alpha-gallium oxide (+1.2% uniaxial strain along [0001]) was studied in GFN1-xTB (tight binding), where its mean atomic volume equals 10 Å³/atom. As measured, unstrained Ga2O3 (C2/m) has a volume of 10.44 Å³/atom (273 K, diffraction).
Within DFT-LDA, beta-indium monoselenide is found to have a mean atomic volume of 28 Å³/atom.
Within GGA-PBEsol, PbCdSnTe3 [Cm] (+4.5% uniaxial strain along [100]) is found to have a mean atomic volume of 31 Å³/atom.
Within PET-OMat-S (machine-learned potential), rhombohedral Ni3ZnO4 [R-3m] (-1% biaxial strain in the (0001) plane) is found to have a mean atomic volume of 10 Å³/atom.
β-tridymite SiO2 [P63/mmc] (+0.8% uniaxial strain along [0001]) was studied in RPBE, where its mean atomic volume equals 18 Å³/atom. Experiment gives unstrained SiO2 (P63/mmc) a volume of 15.23 Å³/atom (diffraction).
Within GGA-PBEsol, orthorhombic GeSi2O6 [C222] (+1.5% uniaxial strain along [001]) is found to have a mean atomic volume of 15 Å³/atom.
CdSnO3 [R3m] was studied in MACE-MPA-0 (machine-learned potential), where its mean atomic volume equals 14 Å³/atom.
Within r2SCAN+D4, rock salt cesium chloride is found to have a mean atomic volume of 42 Å³/atom. As measured, it has a volume of 43.24 Å³/atom (diffraction).
Ga4P3Sb [Amm2] (+0.5% uniaxial strain along [100]) was studied in LAK, where its mean atomic volume equals 23 Å³/atom.
orthorhombic ordered GaP0.5As0.5 [Pmn21] (+2.4% uniaxial strain along [010]) was studied in PET-MAD-S 1.6 (machine-learned potential), where its mean atomic volume equals 22 Å³/atom.
Ba2ZrSnO6 [P4/mmm] (at 8 GPa) was studied in DFT-LDA, where its mean atomic volume equals 13 Å³/atom.
Within SevenNet-l3i5 (machine-learned potential), InGa3O6 [R-3] (R-3 order with 12% unlike pairs) is found to have a mean atomic volume of 11 Å³/atom.
Na3As-type sodium antimonide was studied in optB88-vdW, where its mean atomic volume equals 30 Å³/atom. In experiments on it, the volume is 29.48 Å³/atom (diffraction).
ZnO [P42/mnm] (+2% biaxial strain in the (001) plane) was studied in vdW-DF-cx, where its mean atomic volume equals 13 Å³/atom. As measured, unstrained ZnO (P63mc) has a volume of 11.80 Å³/atom (diffraction).
InAlO3 [P63/mmc] was studied in PW91, where its mean atomic volume equals 11 Å³/atom.
Within SevenNet-0+D3(BJ) (machine-learned potential), BaSrZr2O6 [Fm-3m] is found to have a mean atomic volume of 15 Å³/atom.
hexagonal Ag2La [P6/mmm] was studied in GGA-PBE, where its mean atomic volume equals 25 Å³/atom.
Within DFT-LDA, trigonal PbSi4C4Sn [P3m1] (+0.8% biaxial strain in the (0001) plane) is found to have a mean atomic volume of 14 Å³/atom.
Within optB88-vdW, YScIn2N4 [Pmm2] (+0.8% uniaxial strain along [100]) is found to have a mean atomic volume of 13 Å³/atom.
titanium nitride (TiN) was studied in DFT-LDA, where its mean atomic volume equals 9 Å³/atom. As measured, it has a volume of 9.51 Å³/atom (diffraction).
Within GGA-PBEsol, Sc2V2PtCu [P4/mmm] (at 12 GPa) is found to have a mean atomic volume of 15 Å³/atom.
Na2S [P63/mmc] was studied in DFT-LDA, where its mean atomic volume equals 19 Å³/atom. In the lab, Na2S (Fm-3m) shows a volume of 23.39 Å³/atom (diffraction).
cubic niobium carbide (NbC) [F-43m] (-0.75% uniaxial strain along [111]) was studied in GGA-PBE, where its mean atomic volume equals 14 Å³/atom. As measured, unstrained NbC (Fm-3m) has a volume of 11.16 Å³/atom (diffraction).
Within GGA-PBE, δ3-molybdenum mononitride (+2.4% biaxial strain in the (0001) plane) is found to have a mean atomic volume of 10 Å³/atom. When unstrained MoN (P63mc) is measured, the volume is 10.01 Å³/atom (diffraction).